{"formula": "MnNpBr₅", "sg": "#15", "xc": "r2SCAN+U+rVV10", "m*h (∥ [101]) [m_0]": 0.90, "effective mass of holes at an angle of 3° to [101̄] [m_0]": 21, "hole effective mass along the b axis [m_0]": 22}
{"formula": "KNi(N₂HS₂)(CN)₂", "sg": "#14", "xc": "r2SCAN+rVV10", "hole effective mass along the c axis [m_0]": 1.7, "mh* normal to the bc plane [m_0]": 5.4, "hole effective mass along the b axis [m_0]": 7.7}
{"formula": "Sr₃GeAs₄", "sg": "#62", "xc": "r2SCAN+rVV10", "hole effective mass along the b axis [m_0]": 0.14, "hole effective mass along the c axis [m_0]": 0.73, "effective hole mass parallel to a [m_0]": 1.8}
{"formula": "K₂CN₂ (potassium cyanamide)", "sg": "#12", "xc": "r²SCAN", "hole effective mass along the b axis [m_0]": 1.5, "hole effective mass at 2° from the a axis [m_0]": 15}
{"formula": "AcTeCl", "sg": "P4/nmm", "xc": "r2SCAN+rVV10", "basal-plane hole effective mass [m_0]": 1.5, "hole effective mass along the c axis [m_0]": 0.66}
{"formula": "Na₆InF₁₂", "sg": "#148", "xc": "r²SCAN", "basal-plane hole effective mass [m_0]": 7.1, "hole effective mass along the c axis [m_0]": 12}
{"formula": "ordered KIn₁.₅Ga₀.₅Br₃", "sg": "#12", "xc": "r2SCAN+rVV10", "hole effective mass along the c axis [m_0]": 0.38, "hole effective mass along the b axis [m_0]": 0.39, "mh* normal to the bc plane [m_0]": 11}
{"formula": "Cs₂Cu₂Te₃", "sg": "#2", "xc": "r2SCAN+rVV10", "effective mass of holes at an angle of 14° to [110] [m_0]": 0.80, "effective mass of holes at an angle of 8° to [11̄0] [m_0]": 1.5, "m* of holes at 4° from the normal to (001) [m_0]": 5.6}
{"formula": "CuCrS2", "sg": "P3m1", "xc": "r²SCAN", "basal-plane hole effective mass [m_0]": 1.8, "hole effective mass along the c axis [m_0]": 1.2}
{"formula": "Sr₂NbN₃", "sg": "#15", "xc": "r²SCAN", "effective mass of holes at an angle of 8° to [101̄] [m_0]": 0.30, "hole effective mass along the b axis [m_0]": 1.7, "effective mass of holes at an angle of 28° to [101] [m_0]": 2.1}
{"formula": "TiS₃ (titanium trisulfide)", "sg": "#11", "xc": "r2SCAN+rVV10", "effective hole mass parallel to a [m_0]": 0.36, "hole effective mass along the b axis [m_0]": 0.96, "effective hole mass along the ab-plane normal [m_0]": 29, "measured": "hole mass 0.37 m_e (along a, nano-ARPES)"}
{"formula": "K2Mn(PO4)2", "sg": "P-3", "xc": "r2SCAN+U", "basal-plane hole effective mass [m_0]": 14, "hole effective mass along the c axis [m_0]": 32}
{"formula": "Rb₂(AsF₆)Br", "sg": "#12", "xc": "r²SCAN", "effective hole mass parallel to a [m_0]": 23, "hole effective mass along the b axis [m_0]": 32}
{"formula": "K2UI2Cl4", "sg": "C2/m", "xc": "r2SCAN+U", "m* of holes at 21° from the normal to (001) [m_0]": 2.0, "hole effective mass along the b axis [m_0]": 3.1, "m*h (∥ [101̄]) [m_0]": 7.9}
{"formula": "K3AgCo2Cl8", "sg": "P-3m1", "xc": "r2SCAN+U+rVV10", "basal-plane hole effective mass [m_0]": 2.0}
{"formula": "CaZnO₂", "sg": "#62", "xc": "r²SCAN", "effective hole mass parallel to a [m_0]": 0.67, "hole effective mass along the c axis [m_0]": 3.0, "hole effective mass along the b axis [m_0]": 18}
{"formula": "ordered Zr₀.₅Ti₀.₅RhBi", "sg": "#6", "xc": "r²SCAN", "hole effective mass at 3° from the a axis [m_0]": 0.68, "m* of holes at 3° from the normal to (001) [m_0]": 0.73, "hole effective mass along the b axis [m_0]": 0.76}
{"formula": "Na₆Mo₁₀O₃₃", "sg": "#2", "xc": "r²SCAN", "hole effective mass at 16° from the b axis [m_0]": 6.5, "hole effective mass at 8° from the a axis [m_0]": 8.6, "m* of holes at 7° from the normal to (001) [m_0]": 32}
{"formula": "RbLiOsBr₆", "sg": "#149", "xc": "r2SCAN+rVV10", "basal-plane hole effective mass [m_0]": 5.8}
{"formula": "Sr₅Nb₄O₁₅", "sg": "#165", "xc": "r²SCAN", "basal-plane hole effective mass [m_0]": 4.8, "hole effective mass along the c axis [m_0]": 24}
{"formula": "RbNaZnS₂", "sg": "#15", "xc": "r2SCAN+rVV10", "effective hole mass parallel to a [m_0]": 1.5, "hole effective mass along the b axis [m_0]": 1.6, "effective hole mass along the ab-plane normal [m_0]": 2.9}
{"formula": "CuScAs2O7", "sg": "C2", "xc": "r²SCAN", "effective mass of holes at an angle of 22° to [101] [m_0]": 3.2, "hole effective mass along the b axis [m_0]": 4.9}
{"formula": "Y₂Si₄CN₆", "sg": "#14", "xc": "r²SCAN", "hole effective mass at 3° from the a axis [m_0]": 1.8, "hole effective mass along the b axis [m_0]": 1.9, "m* of holes at 3° from the normal to (001) [m_0]": 12}
{"formula": "KTlPdBr₆", "sg": "#5", "xc": "r2SCAN+rVV10", "effective mass of holes at an angle of 2° to [101̄] [m_0]": 2.3}
{"formula": "FeVO₄ (iron vanadate)", "sg": "#74", "xc": "r2SCAN+U", "effective hole mass parallel to a [m_0]": 2.1, "hole effective mass along the c axis [m_0]": 3.6, "hole effective mass along the b axis [m_0]": 3.8}
{"formula": "W₃Te₂Se₄", "sg": "#156", "xc": "r2SCAN+rVV10", "basal-plane hole effective mass [m_0]": 0.59}
{"formula": "NbOF3", "sg": "P-1", "xc": "r2SCAN+rVV10", "hole effective mass along the b axis [m_0]": 4.9}
{"formula": "K₂CdAu₄S₄", "sg": "#72", "xc": "r²SCAN", "hole effective mass along the c axis [m_0]": 1.2, "effective hole mass parallel to a [m_0]": 1.4, "hole effective mass along the b axis [m_0]": 2.3}
{"formula": "BaAgPdF₆", "sg": "#1", "xc": "r²SCAN", "hole effective mass at 2° from the a axis [m_0]": 15}
{"formula": "SbHCl₆", "sg": "#2", "xc": "r2SCAN+rVV10", "mh* normal to the ac plane [m_0]": 3.4, "effective mass of holes at an angle of 7° to [101̄] [m_0]": 10, "hole effective mass at 17° from the a axis [m_0]": 46}
{"formula": "K2Na3InCl6", "sg": "C2/m", "xc": "r2SCAN+rVV10", "hole effective mass at 14° from the c axis [m_0]": 1.0, "hole effective mass mh* at 14° from the (100) normal [m_0]": 2.6, "hole effective mass along the b axis [m_0]": 5.6}
{"formula": "TlGeCl₃", "sg": "#11", "xc": "r2SCAN+rVV10", "hole effective mass mh* at 3° from the (100) normal [m_0]": 1.1, "hole effective mass at 3° from the c axis [m_0]": 1.9, "hole effective mass along the b axis [m_0]": 5.8}